We ran vdW-DF-cx on CsF₆LaPb in P321 and found that its CBM effective mass is 0.85 m₀.
When Au₂CaMg₂ in P2/m is calculated with HSE06, the electronic density of states near the Fermi level (within about 0.4 eV) is 0.390 states/eV per atom.
We ran r²SCAN on a Ge(Ga) center (next to 2 Co and 3 Ga) in CoGa₆La in P4/mmm (1 in 24) and found that its lattice parameter a is 4.232 Å, its unit cell dimension c is 7.993 Å, its mean distance between the dopant and its 5 nearest neighbours is 2.525 Å and its relative variation of the volume per atom is -0.003 %.
We ran GGA-PBEsol on AgCa₄Pd in P4/mcc and found that its bulk elastic modulus is 36 GPa.
When a neutral In(As) center (next to 3 Ga and 1 In) in As₂Ga₃InN₂ in Pm (32-atom cell, from the pure elements) is calculated with GGA-PBEsol, the formation enthalpy is 1.82 eV.
When a (110) film of MnNi2Al3 (about 8 Å thick, with Ga for the outermost Al) is calculated with GGA-PBEsol, the net magnetization is 0.45 μB/atom.
When a neutral Ca-on-Ba antisite in BaCaAu2As2 in P-3m1 (24-atom cell) is calculated with r2SCAN+SOC, the calculated ε(lowest unoccupied) − ε(highest occupied) is 0.000 eV.
When the (100) surface of Cs2NiH4 in I4/mmm (6.1 Å film) is calculated with r²SCAN, the E_vac − E_VBM is 2.80 eV.
When an Y(La) center (next to 1 Ga and 7 Zn) in GaLa₄Zn₃ in R-3m (1 in 16) is calculated with optPBE-vdW, the electronic density of states near the Fermi level (within about 0.4 eV) is 0.961 states/eV per atom.
We ran PBEsol+SOC on FeScSi (100) in I4/mmm (3.8 Å film) and found that its net magnetization is 0.45 μB/atom.
When CsLaTe₂ (11-20) in R3m (11.7 Å film) is calculated with r2SCAN+SOC (remark: doubtful: it includes the strain energy of another functional's geometry), the surface energy σ is 0.43 J/m^2.
We ran HSE06 on Cu₅PtSc₆ (010) in Cmmm (6.8 Å film) and found that its calculated bandgap is 0.00 eV.
We ran mBEEF on a free-standing 2D crystal of BrClZr in P2₁/m (2 layers) (remark: doubtful) and found that its CBM effective mass is 0.59 m₀.
We ran r²SCAN on a Cr(Mg) center in Mg₃N₂ in Ia-3 (1 in 24) (remark: doubtful) and found that its calculated widest DOS gap near the Fermi level EF is 0.782 eV. As measured, undoped Mg3N2 (Ia-3) has a band gap of 2.8 eV.
We ran r²SCAN on AuPd₅ in P4/mmm and found that its electronic density of states near the Fermi level (within about 0.4 eV) is 1.406 states/eV per atom.
When Br₂Cl₄Cs₂Hf in C2/m is calculated with PET-MAD-S 1.6 (machine-learned potential), the arithmetic mean of the Voigt and Reuss shear moduli is 7.18 GPa, the modulus of elasticity (Hill average) is 18.26 GPa, the νH is 0.271, the longitudinal sound velocity vl (polycrystalline) is 2.329 km s⁻¹, the speed of sound (shear waves, polycrystal) is 1.305 km s⁻¹ and the ΘD (elastic) is 135.3 K.
When Hf₄IrRu₃ (100) in I4/mmm (6.8 Å film) is calculated with HSE06, the electronic density of states near the Fermi level (within about 0.2 eV) is 0.460 states/eV per atom.
We ran vdW-DF2 on Ca₂GeN₂Rh₂Si in P2₁/m and found that its electronic density of states near the Fermi level (within about 0.4 eV) is 0.213 states/eV per atom.
We ran BEEF-vdW on a Ca(Ag) center in AgBC₄N₄ in P-43m (1 in 4) and found that its M_tot per cell is 0.997 μB and its largest single-site spin moment (m_max) is 0.088 μB.
When ordered V₃Te₁.₅Se₀.₅ in Amm2 is calculated with vdW-DF3-opt2, the electronic density of states near the Fermi level (within about 0.4 eV) is 0.750 states/eV per atom.
When a W(Ta) center in PdPt₂Ta in Pmmn (1 in 8) is calculated with GGA-PBEsol, the electronic density of states near the Fermi level (within about 0.4 eV) is 0.486 states/eV per atom.
When CdEuSn (10-10) in P6₃mc (8.5 Å film) is calculated with HISS (remark: doubtful: it includes the strain energy of another functional's geometry), the surface energy σ is 1.14 J/m^2.
When a vanadium-for-Si substitution (site 2 of 3) in orthorhombic BaSi₂ (1 in 16) is calculated with PBEsol+DMFT, the largest screened d-shell local moment in the paramagnetic phase is 3.850 μB and the instantaneous d-shell moment (maximum over sites) is 4.008 μB.
When AgC₂CuN₂O₂ in P-1 is calculated with HSE06+D3(BJ), the photon energy at which the absorption coefficient reaches 10 μm⁻¹ is 3.811 eV, the optical reflectivity at a wavelength of 589 nm is 13.96 %, the real part of the complex refractive index at 589 nm is 2.193, the k (589 nm) is 0.000, the real part of the complex refractive index at 193 nm is 1.741 and the k (193 nm) is 1.450.
When AuMg₂Rh in P4/mmm is calculated with rVV10+SOC, the electronic density of states near the Fermi level (within about 0.4 eV) is 0.312 states/eV per atom.
When B₄Ca₂CoRu₃ in P-4m2 is calculated with r²SCAN, the lattice parameter a is 3.892 Å and the unit cell dimension c is 9.792 Å.
We ran LDA on a neutral Cl(S) center in Cl₆K₂S in Fm-3m (36-atom cell, from the pure elements) (remark: doubtful: it includes the strain energy of another functional's geometry) and found that its formation enthalpy is 2.91 eV.
We ran r²SCAN on the (010) surface of Sc4AsTe4 in C2/m (6.0 Å film) and found that its surface energy σ is 0.84 J/m^2.
When CePbRh in P-62m is calculated with GGA-PBEsol, the electronic density of states near the Fermi level (within about 0.4 eV) is 3.512 states/eV per atom, the spin polarisation of the electronic states near the Fermi level is 13.61 % and the largest single-site spin moment (m_max) is 0.153 μB.
When an Al(Ga) center in Cu₂Ga₂Se₃Te in C2 (1 in 8) is calculated with HSE06, the calculated widest DOS gap near the Fermi level EF is 1.410 eV and the calculated ε(lowest unoccupied) − ε(highest occupied) is 1.410 eV.
We ran r²SCAN on a neutral Va(Hf) center (next to 3 C and 3 N) in C₂Hf₃N₂Zr in C2/m (32-atom cell) and found that its average outward relaxation of the first-neighbor shell around the defect is 0.124 Å and its max. displacement of host atoms is 0.150 Å.
We ran HSEsol on a sheet of SbS2 in C2/m (2 layers) and found that its E_vac − E_VBM is 5.23 eV.